Calculated properties

At the DFT (LDA) level, RbSc(SeO3)2 (P63mc) shows a formation energy of -2.02 eV per atom.
According to BEEF-vdW, half-Heusler HfCoSb has a formation energy of -0.61 eV per atom.
At the r²SCANh level, thallous telluride (Tl2Te) (C2/c) shows a formation energy of -0.39 eV per atom. Measurements on it find a formation enthalpy of -0.318 eV/atom (298 K).
At the r²SCAN+rVV10 level, vanadium trichloride (VCl3) (R-3) shows a formation energy of -1.70 eV per atom. Experiment gives it a formation enthalpy of -580.8 kJ/mol (298 K, standard value quoted from the CRC Handbook).